{"formula": "Ni₆AuHg", "sg": "P6̄m2", "case": "under biaxial strain of +2.25% in the (112̄0) plane", "xc": "DFT (PBEsol)", "strain perpendicular to the (112̄0) plane [%]": -2.033}
{"formula": "MnCl₂", "sg": "C2/m", "case": "at the lattice parameters of MnBr₂", "xc": "DFT-LDA", "calculated energy gap [eV]": 1.71}
{"formula": "LiYHfZrO6", "sg": "I-4", "xc": "DFT (PBE)", "direction-averaged hole mass m_h (harmonic mean) [mₑ]": 1.214}
{"formula": "Au₅CuSn₆", "sg": "P3̄m1", "case": "under biaxial strain of -1.6% in the (0001) plane", "xc": "PBE+D3", "density of states within about 0.4 eV of the Fermi energy [states/eV per atom]": 0.335}
{"formula": "BiSb₃Te₆", "case": "two-dimensional structure", "xc": "DFT (PBEsol)", "length of lattice vector a [Å]": 4.250, "b [Å]": 7.374, "mean nearest-neighbour distance [Å]": 3.001, "vertical distance between the top and bottom atoms [Å]": 7.403}
{"formula": "CuVSeTe", "sg": "Pmm2", "xc": "DFT (PBE)", "density of states within about 0.4 eV of the Fermi energy [states/eV per atom]": 0.942, "maximum local spin moment [Bohr magnetons]": 0.793}
{"formula": "half-Heusler ScNiSb", "sg": "F-43m", "xc": "rev-vdW-DF2", "shear modulus (VRH average) [GPa]": 67.93, "Hill-averaged Young's modulus [GPa]": 168.4, "second-order elastic constant C11 [GPa]": 202.7, "second-order elastic constant C12 [GPa]": 60.57, "second-order elastic constant C44 [GPa]": 65.92}
{"formula": "ordered Sc₀.₄In₀.₄Al₀.₂N", "sg": "Cm", "xc": "PET-OMat-S+D3(BJ) (machine-learned potential)", "B_0 [GPa]": 196}
{"formula": "FeVO4", "sg": "Cmmm", "observed": "FeVO4 (Cmcm): volume = 11.86 Å³/atom (diffraction)", "xc": "DFT (PBE)", "remark": "not the ground state", "V/N [Å^3/atom]": 10.1}
{"formula": "Cd₃SbAs", "sg": "Cmme", "case": "1.5 GPa", "xc": "DFT (PBEsol)", "longest Cd–neighbour distance in the first coordination sphere [Å]": 3.504, "change in cell volume [%]": -3.860}
{"formula": "Pb₂SnO₄", "sg": "P4₂/mbc", "case": "under biaxial strain of +1.2% in the (100) plane", "xc": "DFT (PBE)", "V/N [Å^3/atom]": 18.5}
{"formula": "La₂PbSnO₆", "sg": "R3̄", "case": "under biaxial strain of +2% in the (0001) plane", "xc": "DFT (PBEsol)", "V/N [Å^3/atom]": 16.3}
{"formula": "Ti₃AlN", "sg": "Pm3̄m", "case": "1.5 GPa", "xc": "PBE0", "calculated energy gap [eV]": 0.00}
{"formula": "Cd2AsCl", "sg": "P3m1", "xc": "MACE-MPA-0 (machine-learned potential)", "V/N [Å^3/atom]": 31.9}
{"formula": "MgCo₂", "sg": "P6₃/mmc", "case": "opposite spins on successive (112̄0) layers", "xc": "DFT-LDA", "magnetic moment [Bohr magnetons per atom]": 0.16}
{"formula": "B2 TiCu", "sg": "Pm-3m", "case": "started as P4/mmm", "xc": "DFT (PBE)", "remark": "doubtful", "density of states within about 0.2 eV of the Fermi energy [states/eV per atom]": 0.758, "spin polarisation in the vicinity of the Fermi level [%]": -7.15}
{"formula": "CoO", "sg": "P4₂/mmc", "observed": "CoO (Fm-3m): highest zone-centre phonon = 335.2 cm⁻¹ (295 K, infrared reflectivity)", "xc": "DFT (PBEsol)", "remark": "without LO-TO splitting", "ω_max(Γ) [cm^-1]": 624}
{"formula": "ordered Cd₀.₅Zn₀.₅Se", "sg": "R3m", "xc": "DFT (PBEsol)", "minimum optical phonon frequency ω_min at the Γ point (imaginary modes negative) [cm^-1]": 41.23}
{"formula": "TaGe₂Sb", "sg": "R3m", "xc": "DFT (PBEsol)", "formation enthalpy [eV per atom]": 0.18}
{"formula": "AlN", "case": "under biaxial strain of +3.6% in the (0001) plane", "observed": "AlN (F-43m): highest zone-centre phonon = 646 cm⁻¹ (film, infrared spectroscopic ellipsometry)", "xc": "DFT (PBEsol)", "remark": "without LO-TO splitting", "ω_max(Γ) [cm^-1]": 688}
{"formula": "PdNiSi₂", "sg": "Pmn2₁", "case": "uniaxially strained by +2.4% along [010]", "xc": "DFT (PBEsol)", "longest Si–neighbour distance in the first coordination sphere [Å]": 2.697, "mean transverse strain ε_trans [%]": -0.949}
{"formula": "Ga2PSb", "sg": "P-4m2", "xc": "r2SCAN meta-GGA", "V/N [Å^3/atom]": 24.3}
{"formula": "ordered Hg₀.₅Cd₀.₅Se₀.₅Te₀.₅", "sg": "Pmm2", "case": "under biaxial strain of -1.5% in the (010) plane", "xc": "PET-MAD-S 1.6 (machine-learned potential)", "V/N [Å^3/atom]": 31.8}
{"formula": "Au₄Co₅Sn₃", "sg": "P3m1", "xc": "DFT (PBEsol)", "magnetic moment [Bohr magnetons per atom]": 0.44}